1. HfAgGa (P-6m2): GGA-PBEsol Debye temperature derived from elastic moduli 307.8 K
2. polar orthorhombic HfO2 (Pca21), -2% isotropic strain within the (100) plane: r2SCAN meta-GGA (remark: without LO-TO splitting) highest optical phonon frequency at Γ 764 cm^-1 [lab value: unstrained HfO2 (P21/c): highest zone-centre phonon 773 cm⁻¹ (Raman scattering)]
3. Be4MgSe4Te (Imm2): GGA-PBEsol hole conductivity effective mass (directional harmonic mean) 0.466 mₑ
4. VRh (Pm-3m), on the lattice of VCo: BLYP near-Fermi-level density of states (DOS, window half-width ≈ 0.2 eV) 1.375 states/eV per atom, average Fermi velocity 3.380 10⁵ m/s, DOS spin polarization near E_F 45.83 %, highest spin moment of any atom 1.192 Bohr magnetons
5. Cs2CoS2F (P-3m1): SOGGA11 bulk modulus 26 GPa
6. titanium carbide (Ti4C) (Pm-3m): SCAN atomic volume 15 A^3/atom
7. intermetallic CoCu3 (C2/m): r2SCAN meta-GGA (remark: doubtful) atomic volume 11 A^3/atom
8. PtCuAl2 (Cm): GGA-PBEsol ΔH_f -0.6 eV atom⁻¹
9. Ti2SiN (R3m): MVS near-Fermi-level density of states (DOS, window half-width ≈ 0.2 eV) 0.287 states/eV per atom, average Fermi velocity 5.834 10⁵ m/s
10. intermetallic Au2PdIn (I4/mmm): AM05 near-Fermi-level density of states (DOS, window half-width ≈ 0.2 eV) 0.349 states/eV per atom, average Fermi velocity 10.22 10⁵ m/s
11. yttrium tungsten oxide (Y6WO12) (R-3), -1.5% isotropic strain within the (11-20) plane: optB88-vdW calculated E_g 3.1 eV
12. nickel aluminum germanide (NiAlGe) (F-43m), +2.4% [110] uniaxial strain, lateral dimensions fixed: rev-vdW-DF2 near-Fermi-level density of states (DOS, window half-width ≈ 0.2 eV) 0.364 states/eV per atom, average Fermi velocity 8.439 10⁵ m/s, strain energy per atom 4.823 meV atom⁻¹, stress along the uniaxial loading direction (positive for tension) 4.151 GPa
13. intermetallic TaMn4Pt (F-43m): GGA-PBEsol ΔH_f -0.2 eV atom⁻¹
14. ordered Ga0.5Al0.5Sb (P3m1): GGA-PBEsol atomic volume 29 A^3/atom
15. lanthanum yttrium vanadium oxide (LaYV2O8) (I-4m2): TM (remark: doubtful) hole conductivity effective mass (directional harmonic mean) 4.088 mₑ
16. Nb2GaC MAX phase (P63/mmc), +2.4% isotropic strain within the (10-10) plane: CHGNet 0.3.0 (machine-learned potential) min. optical phonon freq. at Γ (imag. as negative) 23.35 cm^-1